| compound | symmetry | system | theory | remark | result | measured |
|---|---|---|---|---|---|---|
| TiMoN | I-4m2 | - | DFT-LDA | - | density of states N(E) averaged over approximately E_F ± 0.2 eV 0.503 states/eV per atom | - |
| RuIrGe | P4/nmm | - | DFT (PBEsol) | - | density of states N(E) averaged over approximately E_F ± 0.2 eV 1.385 states/eV per atom | - |
| Pr3InO | Pm-3m | - | r²SCAN+rVV10 | - | density of states N(E) averaged over approximately E_F ± 0.2 eV 2.199 states/eV per atom; spin polarization P close to the Fermi level 87.11 %; highest spin magnetic moment among all atomic sites 2.189 μ_B | - |
| PbAg4Sb2 | R-3m | - | r2SCAN meta-GGA | - | density of states N(E) averaged over approximately E_F ± 0.2 eV 0.185 states/eV per atom | - |
| Y6ZnGaC2 | Fm-3m | - | DFT (PBEsol) | - | density of states N(E) averaged over approximately E_F ± 0.2 eV 1.175 states/eV per atom; ν (Hill average) 0.237; longitudinal sound velocity v_l (polycrystalline) 5.318 km/s; v_t (polycrystal) 3.122 km/s; θ_D from the mean sound velocity 365.9 K | - |
| CoPd | R-3m | [0001] axis strained uniaxially by +2.25% | DFT (PBE) | - | density of states N(E) averaged over approximately E_F ± 0.2 eV 1.175 states/eV per atom; Fermi-surface average of v_F 3.410 10⁵ m/s; spin polarization P close to the Fermi level -74.31 %; highest spin magnetic moment among all atomic sites 1.934 μ_B; strain-induced change in total energy 5.678 meV per atom; uniaxial stress σ (positive in tension) 6.031 GPa | unstrained CoPd (alloy, Fm-3m): ordered moment 2 μB (for Co, neutron diffuse scattering) |
| Pb2TiTaO6 | P4/mmm | [100] axis strained uniaxially by -1% | DFT (PBE) | - | density of states N(E) averaged over approximately E_F ± 0.2 eV 0.301 states/eV per atom; spin polarization P close to the Fermi level 28.87 %; strain-induced change in total energy 1.085 meV per atom; uniaxial stress σ (positive in tension) -2.636 GPa | - |
| fcc Li | - | - | DFT-LDA | - | density of states N(E) averaged over approximately E_F ± 0.2 eV 0.507 states/eV per atom; Fermi-surface average of v_F 7.777 10⁵ m/s; intraband plasma frequency ω_p (isotropic average) 6.586 eV; direction-averaged ρλ 9.407 10⁻¹⁶ Ω m² | Li (Im-3m): plasma energy 6.4 eV (by fitting optical data) |
| Ga3AsSb2 | P3m1 | +1.2% uniaxial strain along [1-100] | DFT (PBE) | - | density of states N(E) averaged over approximately E_F ± 0.2 eV 0.030 states/eV per atom | - |
| Si2SeCTe5 | P3m1 | - | r2SCAN meta-GGA | doubtful | density of states N(E) averaged over approximately E_F ± 0.2 eV 0.144 states/eV per atom | - |
| Pd3Au3Sn2 | Pmm2 | - | DFT (PBE) | - | density of states N(E) averaged over approximately E_F ± 0.2 eV 0.444 states/eV per atom | - |
| WHfO4 | Cmmm | in the unit cell of WTiO4 | DFT (PBE) | - | density of states N(E) averaged over approximately E_F ± 0.2 eV 0.572 states/eV per atom | - |